Calculated properties

trigonal tellurium (space group P3121), ε_[1-100] = +0.75%, uniaxial
functional: PET-OMAD-S (machine-learned potential)
average volume per atom: 32.0 Å³/atom
experimental value: unstrained Te (P3121): volume 34.00 Å³/atom (diffraction)

zinc-blende InP (space group F-43m), +2% biaxial strain in the (001) plane
functional: HSE
calculated band gap E_g: 1.09 eV
experimental value: unstrained InP (zinc blende, F-43m): band gap 1.34 eV (300 K)

molybdenum tungsten oxide (MoWO5) (space group Amm2)
functional: PET-OMat-S (machine-learned potential)
average volume per atom: 14.1 Å³/atom

NiP2O6 (nickel metaphosphate) (space group P-1)
functional: GGA-PBEsol
density: 3.235 g/cm^3
avg. NN distance r_NN: 1.568 Å
a-axis lattice constant: 4.893 Å
b lattice parameter: 8.593 Å
c lattice constant: 9.111 Å
P-site bond distance averaged over the first neighbor shell: 1.543 Å

WNb2 (space group P-3m1), -0.5% biaxial strain in the (0001) plane
functional: PET-OMAD-S (machine-learned potential)
softest optical mode frequency at q = 0 (negative if unstable): 129.9 cm^-1

InB3N4 (space group Imm2)
functional: rVV10
calculated band gap E_g: 0.42 eV

ZrBr4 (zirconium tetrabromide) (space group P2/c), biaxial ε_∥ = -1.5%, (001) plane
functional: rev-vdW-DF2
ΔE vs. the undeformed cell: 1.283 meV atom⁻¹
direction-averaged in-plane stress σ_ip (positive for tension): -0.381 GPa

LiNbO3-type zinc metastannate (space group R3c)
functional: GGA-PBEsol
remark: doubtful
average volume per atom: 11.3 Å³/atom

barium yttrium indium selenide (Ba2YInSe5) (space group Cmc21), biaxial ε_∥ = +4.5%, (001) plane
functional: GGA-PBEsol
electron band mass: 0.20 m₀

Ru3Al intermetallic (space group Fm-3m)
functional: PBE+SOC
calculated band gap E_g: 0.00 eV

Ta2O5 (tantalum pentoxide) (space group Cmmm), ε_[010] = +2%, uniaxial
functional: GGA-PBE
remark: without LO-TO splitting
highest Γ-point phonon frequency: 797 cm^-1

indium scandium oxide (InScO3) (space group P63/mmc)
functional: PBEsol0
calculated E_g^dir: 4.568 eV

galaxite (manganese aluminate), biaxial ε_∥ = -2.4%, (001) plane
functional: mBJ
largest local magnetic moment (spin contribution): 4.438 μB
experimental value: unstrained MnAl2O4 (spinel, Fd-3m): ordered moment 3.58 μB (for Mn, 4.2 K, tetrahedral site, inversion 0.042, not corrected for inversion, neutron diffraction)

LiCuAsCl (space group Pmmn)
functional: r2SCAN+SOC
remark: doubtful: it includes the strain energy of another functional's geometry
formation enthalpy: -0.81 eV/atom

indium aluminum gallium oxide (In2AlGaO6) (space group R3), biaxial ε_∥ = -2%, (0001) plane
functional: GGA-PBE
strain component in the direction normal to (0001): 1.542 %

CuAu-ordered Ga2AsSb (space group P-4m2)
functional: HSE
calculated E_g^dir: 0.468 eV
experimental value: GaAs0.5Sb0.5 (alloy, F-43m): band gap 0.81 eV